Computed values

When CuAuIn4 (I422, no. 97) is calculated with r2SCAN+SOC, the theoretical band gap E_g is 0.00 eV.

When the (110) surface of Pt3Ni (Pmmm, no. 47) (4.4 Å slab) is calculated with r2SCAN+rVV10, the net magnetization is 0.53 μB per atom.

We ran r2SCAN meta-GGA on a Zn_Cu center (7-fold site) in SrHfCu4Al2 (P-6m2, no. 187) (substitution level 1/16) and found that its electronic density of states near the Fermi level (within about 0.4 eV) is 0.409 states/eV per atom.

When a Ni_Rh center (next to 8 Rh and 4 Ru) in Ru4Rh5 (I4/mmm, no. 139) (substitution level 1/15) is calculated with r2SCAN+rVV10, the electronic density of states near the Fermi level (within about 0.4 eV) is 0.966 states/eV per atom.

We ran WC on the (11-20) surface of LiMgH3 (R-3, no. 148) (5.0 Å slab) and found that its VBM depth below vacuum is 4.88 eV.

When Zn2Ga (I4/mmm) is calculated with r2SCAN meta-GGA, the lattice parameter along the a axis is 3.604 Å and the length of lattice vector c is 7.382 Å.

When Cs2CeI6 (Fm-3m) is calculated with DFT (PBEsol), the lattice parameter along the a axis is 11.74 Å, the density ρ is 4.788 g cm⁻³, the ⟨d_NN⟩ is 3.247 Å and the shortest interatomic distance is 2.988 Å.

We ran HLE17 on ordered Sr0.5Ca0.5B2C2 (I422, no. 97) and found that its electron band mass is 0.86 m₀.

When a Sn_Pb center in MgPbBr4 (P2/m, no. 10) (substitution level 1/4) is calculated with DFT-LDA (remark: doubtful: it includes the strain energy of another functional's geometry), the substitution energy E_sub is 0.36 eV.

We ran r2SCAN meta-GGA on Co3In2O8 (C2/m) and found that its electronic density of states near the Fermi level (within about 0.4 eV) is 0.434 states/eV per atom, its spin polarization ratio near the Fermi energy is -51.78 % and its max. atomic spin moment m_s is 0.328 μB.

We ran DFT (PBEsol) on Zn8SeTe7 (Pmm2) and found that its bulk modulus B is 52 GPa.

When the (110) surface of RuNiCuAl2 (I4mm, no. 107) (8.4 Å slab) is calculated with r2SCAN meta-GGA, the work function is 4.84 eV.

When a (110) film of Y5PdTe4 (about 13 Å thick (on the ordered crystal's own axes), with Se for the outermost Te) is calculated with SG4, the electronic density of states near the Fermi level (within about 0.2 eV) is 0.748 states/eV per atom.

We ran r2SCAN+D3(BJ)-ATM on Y5Ga2Ge2 (Cm, no. 8) and found that its electronic density of states near the Fermi level (within about 0.4 eV) is 0.635 states/eV per atom and its enthalpy of mixing ΔH_mix from the C2/m end members Y5Ga4 and Y5Ge4 is -22.47 meV atom⁻¹.

When a Mo_Bi center (6-fold site) in triclinic BiNbO4 (substitution level 1/4) is calculated with r2SCAN meta-GGA, the total magnetic moment per cell is 3 μB and the max. atomic spin moment m_s is 1.868 μB.

When the (100) surface of anti-Ruddlesden-Popper Na4OI2 (11.6 Å slab) is calculated with MS-PBEl, the theoretical direct band gap is 2.478 eV.

When the (100) surface of CsRbTlSb (Imm2) (9.2 Å film) is calculated with DFT (PBEsol), the ⟨d_NN⟩ is 3.288 Å, the height difference between the highest and lowest nuclei in the film is 9.095 Å and the shortest interatomic distance is 2.926 Å.

When a Zn_In center in Mg7In (C2/m, no. 12) (substitution level 1/4) is calculated with HSE06 hybrid DFT, the substitution energy E_sub is 0.47 eV.

We ran r2SCAN meta-GGA on a Vac_Sn[0] center in Hf3SnN2 (P63/mmc, no. 194) (calculated in a cell of 36 atoms) and found that its electronic density of states near the Fermi level (within about 0.4 eV) is 0.339 states/eV per atom.

When a Zr_Hf center in Ba3ScHf2O9 (P-3m1, no. 164) (substitution level 1/4) is calculated with DFT (PBEsol), the electronic density of states near the Fermi level (within about 0.4 eV) is 0.625 states/eV per atom.

When the (11-20) surface of ordered Ba0.5Sr0.5CuSi (P-3m1, no. 164) (8.2 Å slab) is calculated with HSE06 hybrid DFT (remark: doubtful: it includes the strain energy of another functional's geometry), the E_surf is 0.86 J m-2.

When the (11-20) surface of SrCuAs (P63/mmc) (8.4 Å film) is calculated with DFT-LDA, the CBM depth below vacuum is 3.20 eV.

We ran PET-MAD-S 1.6 (machine-learned potential) on an In_V center in CV2 (P-3m1, no. 164) (substitution level 1/18) and found that its substitution energy E_sub is 3.42 eV.

We ran r2SCAN meta-GGA on a Sb_Te center (site 1 of 3) in a sheet of ordered WSe0.5Te1.5 (substitution level 1/18) and found that its lattice parameter along the a axis is 3.492 Å, its b-axis length is 6.051 Å, its thickness between the outermost atoms is 3.764 Å, its average distance from the impurity site to the 3 nearest atoms is 2.774 Å and its ΔA_atom/A_atom is -0.148 %.

When a (001)-oriented slab of Ti3Zn2O (thickness ≈ 8 Å, indices referred to the ordered cell, Cr substituted for the outermost Ti) is calculated with DFT (PBEsol), the theoretical band gap E_g is 0.00 eV.

We ran GFN1-xTB (tight binding) on Ga2Al4P5Se (Cm, no. 8) (pair in the far arrangement) and found that its E_int of the pair (< 0 for attraction) is -0.087 eV.

We ran DD-RSH-CAM on a Sc_Ga center in hexagonal GaP (substitution level 1/18) and found that its theoretical widest gap in the density of states around E_F is 2.318 eV and its theoretical E_LUMO − E_HOMO is 2.318 eV. In experiments on GaP (P63mc), the band gap is 2.19 eV (nanostructure, film, 10 K, photoluminescence excitation).

We ran vdW-DF3-opt1 on Rh5Pt3 (P4/mmm) and found that its electronic density of states near the Fermi level (within about 0.2 eV) is 1.696 states/eV per atom.

When the (110) surface of CsVCl6 (F-43m, no. 216) (17.7 Å slab) is calculated with HISS, the theoretical band gap E_g is 2.52 eV.

When a Fe_Al center (next to 9 Al and 3 Mn) in Mn5Al8 (R3m, no. 160) (substitution level 1/16) is calculated with DFT (PBEsol), the electronic density of states near the Fermi level (within about 0.4 eV) is 0.695 states/eV per atom, the spin polarization ratio near the Fermi energy is -9.82 %, the total magnetic moment per cell is 2.893 μB and the max. atomic spin moment m_s is 1.060 μB.

When Au4Sn2Bi3 (C2/m) is calculated with DFT (PBEsol), the volume per atom is 24.4 Å³ per atom.

We ran HISS on the (11-20) surface of ZnReF6 (R-3, no. 148) (10.3 Å slab) and found that its CBM depth below vacuum is 4.01 eV.